First-principles data

formula & symmetry & case & measured & method & mean atomic volume [Å3/atom] \\
\hline
B2 NbRu & Pm-3m & - & volume 16.14 Å³/atom (diffraction) & DFT-PBE & 15.9 \\
trigonal MgO₂Zn & P3m1 & - & - & DFT (LDA) & 11.6 \\
rhombohedral Al₂InN₅Sc₂ & R3̄m & -2.4% (112̄0) biaxial strain & - & DFT-PBE & 10.2 \\
AgCrSe2 & R3m & spins alternating (10-10) planes & AgCrSe2 (R3m): volume 20.74 Å³/atom (300 K, diffraction) & DFT-PBEsol & 20.0 \\
GeSiO4 & Pmn21 & - & - & DFT-r2SCAN & 8.5 \\
tetragonal O₆Pb₂SnZr & I4/m & 4 GPa & - & SevenNet-0 (machine-learned potential) & 13.9 \\
orthorhombic CaTiO3 & Pnma & -0.5% uniaxial strain along [001] & unstrained CaTiO3 (Pnma): volume 11.17 Å³/atom (diffraction) & rigid-ion Morse (force field) & 11.2 \\
L12 Ir₃Ta & Pm3̄m & +1.5% (001) biaxial strain & unstrained Ir3Ta (Pm-3m): volume 14.70 Å³/atom (diffraction) & vdW-DF-C09 & 15.0 \\
monoclinic C₂Hf₃N₂Zr & Pm & uniaxial strain ∥ [001]: -0.5% & - & DFT-PBEsol & 11.9 \\
BaSrRu2O6 & P4/mmm & - & - & DFT-PBE & 12.8 \\
tetragonal O₆Sr₂TiZr & I4/m & +1.5% (100) biaxial strain & - & PET-MAD-S 1.6 (machine-learned potential) & 13.1 \\
trigonal Ga₂SeTe & P3̄m1 & - & - & PBE+D3(BJ) & 27.2 \\
cubic Ca₂F₆KRb & Fm3̄m & uniaxial strain ∥ [001]: +2% & - & DFT-PBE & 18.4 \\
orthorhombic F₂Ge & Pnma & +1.5% (001) biaxial strain & unstrained F2Ge (P212121): volume 16.73 Å³/atom (diffraction) & PBE+D3(BJ) & 16.7 \\
orthorhombic GeSiV & F222 & - & - & DFT-PBEsol & 13.3 \\
HfSi3O8 & Fmm2 & at 1.5 GPa & - & DFT-PBE & 20.3 \\